Ba3Ti2O7 in Imm2, orthorhombic by PBEsol → volume per atom 14 Å3/atom
CaMgCo4 in F-43m, cubic by r2SCAN-L → density of states within about 0.2 eV of the Fermi energy 1.048 states/eV per atom, spin polarization ratio near the Fermi energy -76.59 %, highest spin magnetic moment among all atomic sites 1.589 μ_B
Mg2Ir2Ga3 in C2/m, monoclinic by r²SCAN → minimum first-shell coordination distance d_min of Mg 2.735 Å, d_max from Mg to its first coordination shell 3.332 Å
InAl3As3Sb in Amm2, orthorhombic by PBEsol → volume per atom 26 Å3/atom
TiW3CN3 in P3m1 by MACE-MPA-0 (machine-learned potential) → bulk modulus B0 364 GPa
TiCoAl in P-62m, hexagonal by LDA → calculated bandgap 0.0 eV
Al3N2As in I-4m2, tetragonal, +0.75% biaxial strain in the (001) plane by HSE06 → calculated bandgap 0.4 eV
TiPtAl2 in P21/m, monoclinic by HSE06 (remark: doubtful: it includes the strain energy of another functional's geometry) → E_f -0.8 eV/atom
Pt2NiAl3 in Fmmm, orthorhombic by r²SCAN → E_f -0.7 eV/atom
YSeCl in Pmmn, orthorhombic by HSE06+D3 → calculated direct band gap 3.329 eV
Ta3Os in Pm-3n, cubic, -1.5% uniaxial strain along [110] by HSE06 → calculated bandgap 0.0 eV
CFN in Pmmn by HSE06+D3 → calculated bandgap 7.2 eV
Cs2GeCl5Br in I4mm, tetragonal by r²SCAN → C33 17.45 GPa, C44 8.22 GPa, Poisson's ratio (Voigt–Reuss–Hill average) 0.270, aggregate compressional wave velocity VP 2.463 km/s, S-wave velocity of the polycrystalline material 1.382 km/s, Debye temperature ΘD from the average sound velocity 145.1 K
Y2CrNiGe4 in Amm2, orthorhombic by PBEsol (remark: not the ground state) → frequency of the lowest Γ-point optical mode (negative values denote imaginary frequencies) 50.86 1/cm
CoPd2Ni4 in R3m, rhombohedral by PBEsol → E_f 0.1 eV/atom
Mn2Co21B6 in Fm-3m by PBEsol → volume per atom 9 Å3/atom
Tl2PbBr4 in C2/m, monoclinic, -3.6% uniaxial strain along [100] by mBEEF → conduction-band effective mass 0.34 m₀
C5H4O3 in P21/c, monoclinic by r2SCAN+D4 → calculated direct band gap 3.814 eV
Al4Ti3O12 in R-3, rhombohedral by r²SCAN → volume per atom 9 Å3/atom
TaNbO5 in Pm by HSE06 → calculated bandgap 3.0 eV
ordered NiGe0.5Si0.5 in P21/m, monoclinic, +2% biaxial strain in the (001) plane by PET-OMAD-S (machine-learned potential) → volume per atom 13 Å3/atom
guanajuatite (bismuth(III) selenide), +1.5% uniaxial strain along [010] by HSE06 → calculated bandgap 1.5 eV; vs measured: unstrained Bi2Se3 (trigonal layered, R-3m): band gap = 0.2 eV (optical measurement)
Ba2TlPCl2 in P-6m2, hexagonal by MACE-MPA-0 (machine-learned potential) → volume per atom 36 Å3/atom
Hf2FeN in P63/mmc, hexagonal by PBEsol → density of states within about 0.2 eV of the Fermi energy 0.433 states/eV per atom, spin polarization ratio near the Fermi energy -2.13 %, highest spin magnetic moment among all atomic sites 0.988 μ_B, orbital moment of the most magnetic element 0.007 μ_B
Ca2SiTe4 in Imma, orthorhombic, Imma order with 62% unlike pairs by LDA (remark: doubtful: it includes the strain energy of another functional's geometry) → E_f -0.7 eV/atom
Mg2Ti2Ir2InAl in P-4m2, tetragonal, +1% biaxial strain in the (001) plane, other dimensions held by LAK → harmonic average of the effective mass of holes over crystal directions 0.658 m₀, 50th-percentile optical transition energy 2.793 eV
Ta4MoRuC2N4 in Cm, monoclinic, +1.5% biaxial strain in the (001) plane by LAK (remark: doubtful: the cells may differ in a second way, such as a distortion that only some of them made, so their differences needn't come from the stated change) → density of states within about 0.4 eV of the Fermi energy 0.422 states/eV per atom
LaCuF4 in P4/mmm, tetragonal by PBEsol (remark: without LO-TO splitting) → ω_max(Γ) 381 1/cm
Ag3SeH in Pm-3m, cubic by LDA → aggregate compressional wave velocity VP 4.067 km/s, S-wave velocity of the polycrystalline material 1.633 km/s, Debye temperature ΘD from the average sound velocity 225.3 K
CaSF in C2/m by r²SCAN → frequency of the lowest Γ-point optical mode (negative values denote imaginary frequencies) 101.8 1/cm, average high-frequency dielectric constant 3.335, n_avg (long-wavelength limit, mean over directions) 1.826
ScAu6Zn in P4/mmm, tetragonal by LDA → volume per atom 17 Å3/atom
MoIrCu4 in F-43m, cubic by HSE06 → bulk modulus B0 220 GPa